DFT results

With r²SCAN+D3(BJ), we obtain for ReMo3S4Te4 (space group Pm) (+1.6% (001) biaxial strain) a volume of 21.7 Å³ per atom.
With r2SCAN, we obtain for Zr2Hf2CN3 (space group R-3m) a volume of 12.0 Å³ per atom.
Calculations on MgCdS2 (space group R-3m) with PBE+D3(BJ) yield a volume of 18.5 Å³ per atom.
Calculations on ScInN2 (space group R-3m) with LAK yield a volume of 12.3 Å³ per atom.
Calculations on Ga4NPAs2 (space group P-42m) (Imm2 ordering, 100% unlike pairs) with PET-OMat-S (machine-learned potential) yield a volume of 19.6 Å³ per atom.
Calculations on ZnBe3O4 (space group I-42m) with PBE yield a volume of 8.2 Å³ per atom.
With PBE, we obtain for In2YN3 (space group P-3m1) a volume of 13.6 Å³ per atom.
Calculations on B2AlN3 (space group P3m1) with PBEsol yield a volume of 7.4 Å³ per atom.
With CHGNet 0.3.0 (machine-learned potential), we obtain for Co4CdMgO6 (space group Cm) (remark: not the ground state) a volume of 13.0 Å³ per atom.
Calculations on Ti3SrBa2O9 (space group Cmmm) ([001] axis strained uniaxially by -2.25%) with rigid-ion Morse (force field) yield a volume of 12.5 Å³ per atom.
Experiment gives unstrained NbGaO4 (C2) a volume of 12.59 Å³/atom (diffraction). Calculations on NbGaO4 (space group Cmmm) (+1% (001) biaxial strain) with PBE yield a volume of 11.4 Å³ per atom.
Calculations on AgCs2SbI6 double perovskite with r2SCAN yield a volume of 43.5 Å³ per atom.
Calculations on CaSrZr2O6 (space group P4/mmm) (at 20 GPa) with PET-OMAD-S (machine-learned potential) yield a volume of 12.6 Å³ per atom.
With WC, we obtain for double perovskite LaNaCs2Cl6 a volume of 32.8 Å³ per atom.
Calculations on Co2Sc3Si3 (space group Cmcm) (under 5 GPa pressure) with PBEsol yield a volume of 14.7 Å³ per atom.
Calculations on NiCoGeSi (space group P2_1) ([010] axis strained uniaxially by +2.4%) with PET-OMAD-S (machine-learned potential) yield a volume of 11.6 Å³ per atom.
With WC, we obtain for CoNi3B4 (space group Pm) a volume of 7.9 Å³ per atom.
Experimentally, unstrained GaInO3 (P63/mmc) has a volume of 11.42 Å³/atom (diffraction). Calculations on GaInO3 (space group R3c) (+1.6% (0001) biaxial strain) with PBEsol yield a volume of 11.2 Å³ per atom.
With PET-OMat-S (machine-learned potential), we obtain for GeSiO4 (space group P1) (C2 order with 75% unlike pairs) a volume of 16.1 Å³ per atom.
With SevenNet-0 (machine-learned potential), we obtain for Ta5As6 (space group P6_3/mcm) a volume of 18.1 Å³ per atom.
With r2SCAN, we obtain for CrNb3N4 (space group Imm2) (under 6 GPa pressure) a volume of 10.0 Å³ per atom.
Calculations on MgCdCu2O4 (space group P4mm) with r2SCAN yield a volume of 13.3 Å³ per atom.
With optB88-vdW, we obtain for WMoS4 (space group P-6m2) (at 0.5 GPa) a volume of 18.2 Å³ per atom.
Calculations on TiZr4O10 (space group Immm) with r²SCAN+D3(BJ)-ATM yield a volume of 10.6 Å³ per atom.